r²SCAN+D3(BJ) predicts that TiTeSe₂S₂ (P1̄) (remark: without LO-TO splitting) has an ω_max(Γ) of 321 cm^-1.

BEEF-vdW gives ZrHfBa₂O₆ (Fm3̄m) (remark: without LO-TO splitting) an ω_max(Γ) of 777 cm^-1.

DFT (LDA) predicts that potassium lanthanum sulfide (KLaS₂) (P6₃/mmc) (remark: without LO-TO splitting) has an ω_max(Γ) of 273 cm^-1.

DFT-PBEsol predicts that Ga₃CuP₂Te₂ (P4̄m2) (in the unit cell of CuIn₃P₂Te₂) (remark: without LO-TO splitting) has an ω_max(Γ) of 282 cm^-1.

DFT-PBEsol gives CsCl-type cobalt monosilicide (-0.5% axial strain in the [001] direction) (remark: without LO-TO splitting) an ω_max(Γ) of 283 cm^-1. Experiment gives unstrained CoSi (B20 cubic, P213) a highest zone-centre phonon of 423.4 cm⁻¹ (single crystal, 40 K, inelastic neutron scattering).

DFT-r2SCAN predicts that Hg6BeS2Se5 (R3m) (remark: without LO-TO splitting) has an ω_max(Γ) of 526 cm^-1.

PET-OMat-S (machine-learned potential) gives Rb₂CsAs (Fm3̄m) (remark: without LO-TO splitting) an ω_max(Γ) of 79 cm^-1.

DFT-PBEsol gives In2SiO (R-3m) (remark: without LO-TO splitting) an ω_max(Γ) of 484 cm^-1.